We ran DFT (r2SCAN) on NbNiAl [F4̄3m] and found that its volume is 15.8 Å³ per atom. We ran hybrid DFT (HSE06) on AgPS₃ [C2/m] and found that its computed least direct gap is 2.64 eV. When KPt2Sn2 [R-3m] is calculated with rev-vdW-DF2, the density is 7.98 g/cm³ and the states at Fermi level is 0.553 per eV per atom. We ran DFT-PBE on LiRhSiO₄ [Imma] (compare: mixture) and found that its volume in PBE is 9.93 Å³ per atom and its formation energy in PBE is -1.889 eV per atom. When MnIrAs [Pnma] is calculated with DFT (r2SCAN), the largest atomic moment is 3.97 μB, the magnetisation is 1.01 T, the size of the spin polarisation at Fermi level is 4 % and the lead of parallel spins over the best other order is 47.5 meV per magnetic atom. We ran DFT (r2SCAN) on BaNb3Sn5 [P6/mmm] (no spin) and found that its volume is 25.2 Å³ per atom. We ran DFT-PBE on LiEu₄B₃N₆ [Im3̄m] and found that its net moment is 2.00 μB per atom. When NaBiGe₂O₆ [R3] is calculated with DFT (r2SCAN), the net moment is 0.00 μB per atom. We ran r²SCAN+rVV10 on SrV2O6 [C2/m] and found that its volume is 11.8 Å³ per atom. Experimentally, SrV2O6 (Pnma) has a volume of 12.49 Å³/atom (diffraction). When KTl₅S₃ [Cm] is calculated with r²SCAN+rVV10, the energy of formation is -0.57 eV per atom. We ran DFT (r2SCAN) on Mn₃Zn₃SiAs₂ [Amm2] and found that its density is 6.16 g/cm³, its energy above competing phases is 225 meV/atom, its cohesive energy is 2.79 eV/atom and its states at Fermi level is 0.30 per eV per atom. We ran DFT-PBE on ReBe₃ [P6₃/mmc] and found that its energy of formation is -0.07 eV per atom. When SrMnIrO₆ [P3̄1c] is calculated with DFT (r2SCAN), the energy of formation is -1.80 eV per atom. We ran DFT (r2SCAN) on K₂Cu₃O₆ [C2/m] and found that its density is 3.61 g/cm³, its energy above competing phases is 58 meV/atom, its cohesive energy is 3.70 eV/atom and its states at Fermi level is 0.41 per eV per atom. We ran r²SCAN+rVV10 on EuBi₃O₄Cl₃ [I4mm] and found that its energy of formation is -1.87 eV per atom. When Li₄SrP₂ [R3̄m] is calculated with derived from G0W0 with the Wannier-Mott model (from r²SCAN), the computed mismatch between the optical gap and 3.9 eV is 1.85 eV.